When LaPt₂GeAs [Pmm2] is calculated with GGA-PBEsol, the volume is 19.2 Å³/atom.
We ran PET-OMat-S (machine-learned potential) on Rb₂AuInBr₆ [Fm3̄m] and found that its volume is 34.3 Å³/atom.
We ran GGA-PBEsol on NbTaC2 [P4/mmm] and found that its volume is 11.0 Å³/atom.
When 6H-silicon carbide is calculated with HSE06@PBE, the computed smallest direct gap is 4.159 eV. In experiments on SiC (3C, F-43m), the smallest direct gap is 6.0 eV (298 K).
When a freestanding sheet of NiOCl is calculated with GGA-PBE, the density of states within about 0.2 eV of the Fermi level is 0.770 states/eV per atom.
We ran GGA-PBEsol on B1 scandium nitride and found that its density is 4.396 g/cm³, its mean distance to the nearest neighbour is 2.233 Å, its lattice constant a is 4.466 Å and its mean distance from the Sc site to its 6 nearest neighbours is 2.233 Å. Measurements on it find a density of 4.21 g/cm³ (cubic, theoretical density) and a = 4.502 Å (rocksalt).
We ran GGA-PBEsol on Nb8Ni2AlSi [P422] and found that its density is 7.997 g/cm³, its mean distance to the nearest neighbour is 2.545 Å, its lattice constant a is 6.204 Å, its lattice constant c is 4.941 Å and its mean distance from the Al site to its 10 nearest neighbours is 2.664 Å.
We ran PW91 on W3Mo5N8 [C2/m] (remark: doubtful: it includes the strain energy of another functional's geometry) and found that its energy relative to the Cm order is 7.436 meV/atom.
We ran GGA-PBEsol on PbHgSeTe [R3m] and found that its lowest optical phonon at the zone centre (negative if imaginary) is 13.33 cm⁻¹.
We ran HSE06@PBE on Ag₃PS₄ (silver thiophosphate) [Pmn2₁] (under biaxial strain of +3.6% in the (001) plane) and found that its computed smallest direct gap is 2.138 eV. As measured, unstrained Ag3PS4 (Pmn21) has a band gap of 2.43 eV (powder, diffuse reflectance).
We ran LDA on BN (boron nitride) [P6₃/mmc] (+3.6% biaxial strain in (0001), no Poisson relaxation) and found that its computed band gap is 3.15 eV. Experimentally, unstrained BN (hexagonal, P63/mmc) has a band gap of 5.8 eV (direct).
When Ga₂InBP₄ [Pm] is calculated with GGA-PBEsol, the volume is 18.9 Å³/atom.
We ran MACE-MPA-0 (machine-learned potential) on InGaO3 [R3c] (+4.5% uniaxial strain along [0001]) and found that its energy relative to the unstrained cell is 13.23 meV/atom and its uniaxial stress, positive in tension is 8.208 GPa.
We ran LAK on HfWO5 [Pc] (+3% shear strain between [010] and [100]) and found that its computed band gap is 1.33 eV.
When ordered W₀.₅Mo₀.₅O₃ [P4/n] (uniaxial strain ε = -1% along [100]) is calculated with GGA-PBEsol (remark: doubtful), the mean electron mass is 0.25 m_e.
We ran MACE-MPA-0 (machine-learned potential) on BaVO₂S [Pmm2] (uniaxial strain ε = +0.75% along [010]) (remark: doubtful: it relaxed to a cell whose proportions differ from the given one's by over 8%) and found that its energy relative to the unstrained cell is 0.410 meV/atom and its uniaxial stress, positive in tension is 0.943 GPa.